DFT results

Compound  Space group  Case  Functional  Remark  Result  observed
Ti2AuCuSi4  P-4m2  at 10 GPa  MACE-MPA-0 (machine-learned potential)  -  cell volume per atom 13.7 Å³/atom  -
cubic barium stannate  Pm-3m, No. 221  -  r2SCAN  -  formation energy from the elements -2.50 eV/atom  -
Cd<sub>2</sub>Au  I4/mcm, No. 140  -  LDA  -  lowest q = 0 optical phonon frequency ν<sub>opt</sub> (minus sign if imaginary) 39.00 cm⁻¹  -
Ca2TiSiO6  Fm-3m  -  PW91  -  formation energy from the elements -3.09 eV/atom  -
trigonal BaSi2  P-3m1  -  PET-OMAD-S (machine-learned potential)  -  cell volume per atom 24.6 Å³/atom  volume 25.20 Å³/atom (diffraction)
B2 AuMg  Pm-3m, No. 221  -  PET-OMat-S (machine-learned potential)  -  bulk modulus 81 GPa  -
ScTlS<sub>2</sub>  P6<sub>3</sub>/mmc, No. 194  +2% biaxial strain in the (10-10) plane, other dimensions held  r2SCAN  -  static k value 38.8  -
HfSnO<sub>4</sub>  Cmmm, No. 65  -2.4% uniaxial strain along [100]  PET-OMAD-S (machine-learned potential)  without LO-TO splitting  highest optical phonon frequency at Γ 775 cm⁻¹  -
Ta<sub>2</sub>VMoP<sub>4</sub>  Pm, No. 6  +1% uniaxial strain along [010]  PET-OMAD-S (machine-learned potential)  -  strain energy per atom 0.876 meV atom⁻¹; σ<sub>uniaxial</sub> (tensile > 0) 1.852 GPa  -
NaCl-type tin monosulfide  -  -  r2SCAN+rVV10  -  density ρ 5.186 g/cm^3; average nearest-neighbor distance ⟨d<sub>NN</sub>⟩ 2.890 Å; lattice constant a 5.780 Å; closest interatomic contact involving tin 2.890 Å  a = 5.8 Å (diffraction); SnS (herzenbergite, Pnma): density 5.16 g/cm³ (measured specific gravity)
La<sub>2</sub>FeCoSi<sub>2</sub>  P-4m2, No. 115  -  PET-OMat-S (machine-learned potential)  -  bulk modulus 71 GPa  -
Na2AlBC2  P-6m2  -  PBEsol  -  cell volume per atom 12.5 Å³/atom  -
hafnium monosilicide  Cmmm, No. 65  on the lattice of TiSi  PBEsol  -  DOS within ~0.2 eV of E<sub>F</sub> 0.314 states/eV per atom  -
zirconium molybdate  C2/c, No. 15  +2% uniaxial strain along [100], other dimensions held  PBE  -  average nearest-neighbor distance ⟨d<sub>NN</sub>⟩ 1.846 Å; smallest first-neighbour distance of zirconium 2.155 Å; longest Zr–neighbour distance in the first coordination sphere 2.405 Å  -
Na<sub>3</sub>BiSe<sub>3</sub>  P2<sub>1</sub>3, No. 198  at 2 GPa  PET-OMat-S+D3(BJ) (machine-learned potential)  -  cell volume per atom 22.6 Å³/atom  -
ZrGeO4  Pmmn  -  r2SCAN  -  formation energy from the elements -2.55 eV/atom  -
LiCo<sub>6</sub>P<sub>4</sub>  P-6m2, No. 187  -  SCAN  -  DOS within ~0.4 eV of E<sub>F</sub> 0.508 states/eV per atom  -
Mn<sub>3</sub>PtCu<sub>2</sub>Sb<sub>3</sub>  P3m1, No. 156  -  LDA  -  net magnetic moment μ 1.41 μB per atom  -
SrPbBiTaO6  Cm  -  SevenNet-0 (machine-learned potential)  -  total energy with respect to the Amm2 configuration with 100% unlike-atom pairs -31.42 meV atom⁻¹  -
HfZr2CrN4  C2/m  -  PET-OMat-S (machine-learned potential)  -  formation energy from the elements -1.43 eV/atom  -
potassium hexachloroniobate(V)  F-43m, No. 216  -  PBE+D3(BJ)  -  lattice constant a 9.808 Å; density ρ 2.426 g/cm^3; average nearest-neighbor distance ⟨d<sub>NN</sub>⟩ 2.504 Å; smallest first-neighbour distance of potassium 3.469 Å; longest K–neighbour distance in the first coordination sphere 3.469 Å  -
AlBNAs  R3m  -  LDA  doubtful: the gap is so narrow that the bands may be inverted  directional harmonic mean hole mass ⟨1/m<sub>h</sub>*⟩⁻¹ 0.320 m0  -
Lu<sub>3</sub>CuS<sub>3</sub>Te<sub>2</sub>  P-62m, No. 189  -  PBE  -  cell volume per atom 36.4 Å³/atom  -
ordered Sc<sub>0.5</sub>In<sub>0.5</sub>N  R-3m, No. 166  +1.5% biaxial strain in the (0001) plane  WC  -  strain energy per atom 7.056 meV atom⁻¹; avg. in-plane stress (+ = tension) 6.291 GPa  -
Ni2PClBr2  -  sheet, +3% uniaxial strain in its plane, at right angles to a shortest lattice vector  PBE  -  theoretical band gap E<sub>g</sub> 0.00 eV  -
ordered Ga<sub>0.5</sub>Al<sub>0.5</sub>As  P3m1, No. 156  -  PBEsol  -  Voigt–Reuss–Hill shear modulus 40.00 GPa; Young's modulus (Voigt–Reuss–Hill average) 101.0 GPa; ΔE (vs. Pmc21 phase) -2.25 meV atom⁻¹  -
Co<sub>3</sub>PdNi<sub>2</sub>  P3m1, No. 156  -  EAM (force field)  -  lowest q = 0 optical phonon frequency ν<sub>opt</sub> (minus sign if imaginary) 59.12 cm⁻¹  -
BaAl<sub>4</sub>  I4/mmm, No. 139  -  r2SCAN  -  cell volume per atom 23.6 Å³/atom  -
Sr<sub>2</sub>ZrSnO<sub>6</sub>  I4/m, No. 87  -  SevenNet-l3i5 (machine-learned potential)  -  ΔE (vs. P4/mbm phase) -8.84 meV atom⁻¹  -
ordered Nb<sub>0.5</sub>Ta<sub>0.5</sub>  P4/mmm, No. 123  -  MACE-MPA-0 (machine-learned potential)  -  cell volume per atom 18.6 Å³/atom  -
TiW  Pm-3m  -  PBE  -  DOS within ~0.2 eV of E<sub>F</sub> 1.686 states/eV per atom; avg. Fermi velocity v<sub>F</sub> 4.427 10⁵ m/s; ΔE (vs. P4/mmm phase) -55.80 meV atom⁻¹  -
SrPbGe2O6  P4/mmm  -  MACE-MPA-0 (machine-learned potential)  -  formation energy from the elements -1.89 eV/atom  -